Compound  Symmetry  Case  Theory  Remark  Result  lab value
rhombohedral RbGeBr₃  R3m  -  HSE06+D3  -  computed minimum direct band gap 1.20 eV; computed energy gap including spin-orbit interaction 1.11 eV; density 3.98 g/cm³; signed distance to the hull of all other phases (positive above) 19 meV per atom  RbGeBr3 (perovskite): band gap 2.74 eV
Sr12Al14O32Te  I-4  (130) surface  DFT (r2SCAN)  -  γ_surf 1.11 J/m^2  -
cubic MgWOsZn  F4̄3m  (331) surface plane  DFT (r2SCAN)  -  γ_surf 2.13 J/m^2  -
tetragonal Li₇O₂Cl₃  I4/mmm  -  hybrid DFT (HSE06)  -  computed minimum direct band gap 6.88 eV  -
Ti3GeSi2  Pnma  (230) surface, slab: large  the study of adsorption in BEEF-vdW (on RPBE's structures)  -  BEEF-vdW error estimate for E_ads(H) 0.07 eV; BEEF-vdW error estimate for E_ads(N) 0.25 eV; BEEF-vdW ensemble standard deviation of E_ads(H) − E_ads(N) 0.23 eV  -
cubic Tl₃SbSe₄  I4̄3m  -  r²SCAN+rVV10  -  density 7.17 g/cm³; cohesive energy (E_coh) 2.93 eV atom⁻¹  -
NiAs-type MgS  P63/mmc  (20-23) surface  DFT (r2SCAN)  -  γ_surf 0.80 J/m^2  -
tetragonal RhHg₂  P4/mmm  (101) surface plane  r²SCAN+rVV10  -  γ_surf 1.31 J/m^2  -
tetragonal CsAlTe₂  I4̄2d  -  evGW0 from r²SCAN  -  smallest direct gap from eigenvalue self-consistent GW0 3.83 eV  -
SrAg2V4O12  P4/nbm  -  DFT (r2SCAN)  -  density 4.20 g/cm³; signed distance to the hull of all other phases (positive above) -18 meV per atom; cohesive energy (E_coh) 5.51 eV atom⁻¹  -
trigonal PbGe₂O₆  P3̄1m  (101̄1) surface plane  DFT (r2SCAN)  -  ionization potential 7.64 eV  -
cubic Sc₃Ti₁₃C₈  Pm3̄m  -  DFT (r2SCAN)  the magnetic order is undecided  max. atomic moment 0.22 Bohr magnetons; μ_0M_s 0.12 T; magnitude of the spin polarization at the Fermi level 33 %; E(lowest non-FM order) − E(FM) 1 meV per magnetic atom  -
hexagonal Ga₅O₆N  P6₃mc  (101̄0) surface plane  r²SCAN+rVV10  may be polar  γ_surf 2.12 J/m^2  -
tetragonal ordered PdIn₀.₅Al₀.₅  P4/mmm  interstitial H atom  DFT (r2SCAN)  -  interstitial hydrogen binding energy -0.91 eV; relaxation volume of one H interstitial 4.7 Å³  -
hexagonal Th₂CuAu₃  P6/mmm  -  DFT (PBEsol)  -  bulk modulus B 120 GPa  -
cubic Zr₄Ru₇As₆  Im3̄m  -  revTPSS  -  average volume per atom 15.6 A^3/atom  -
trigonal Se₃O₄  P3₁21  -  r²SCAN+rVV10  -  magnetization M 0.00 μB/atom  -
orthorhombic BaLuGaO₄  Pnma  -  r²SCAN+rVV10  -  heat of formation -3.02 eV atom⁻¹  -
triclinic La₃YSi₄O₁₃  P1̄  -  DFT (r2SCAN)  -  density 4.96 g/cm³; signed distance to the hull of all other phases (positive above) 52 meV per atom; cohesive energy (E_coh) 6.79 eV atom⁻¹  -
tetragonal Cs₂(SH)(SeH)  P4/m  -  r²SCAN+rVV10  -  average volume per atom 26.4 A^3/atom  -
NaCu3Zr2O6  C2/m  -  DFT (r2SCAN)  -  modulus of elasticity in shear 37 GPa; elastic modulus 99 GPa  -
monoclinic MnGa₁₅As₁₅Se  Cm  (011) surface plane  DFT (r2SCAN)  -  γ_surf 0.67 J/m^2  -
monoclinic Y₂AlSi  P2₁/m  -  DFT (PBEsol)  -  magnetization M 0.00 μB/atom  -
monoclinic Ni₄Sn₃Sb₉  Cm  -  DFT (r2SCAN)  -  density 7.32 g/cm³; signed distance to the hull of all other phases (positive above) 18 meV per atom; cohesive energy (E_coh) 3.33 eV atom⁻¹; density of states at the Fermi energy 0.31 per eV per atom  -
tetragonal NaSr₂Ni₄Al₂Si₂  P4/mmm  -  DFT (r2SCAN)  -  magnetization M 0.00 μB/atom  -
orthorhombic NiCu₄Zn  Pmma  -  DFT (r2SCAN)  -  average volume per atom 11.5 A^3/atom  -
orthorhombic ReCoB  Pnma  -  DFT (r2SCAN)  -  average volume per atom 9.8 A^3/atom  volume 9.94 Å³/atom (diffraction)
Hf2Si3  P-4m2  -  DFT (r2SCAN)  -  magnetization M 0.00 μB/atom  -
orthorhombic Mg₂Zr₃N₅  Immm  (015) surface plane  DFT (PBEsol)  -  γ_surf 1.39 J/m^2  -
cubic Hf₂RuOs  Fm3̄m  -  DFT (r2SCAN)  -  average volume per atom 17.0 A^3/atom  -
trigonal LiCrTe₂  P3̄m1  (101̄3) surface plane  DFT (r2SCAN)  -  γ_surf 0.40 J/m^2  -
monoclinic Ba₂BeAlO₃N  C2/m  -  G0W0 from r²SCAN  -  computed G₀W₀ gap 4.14 eV  -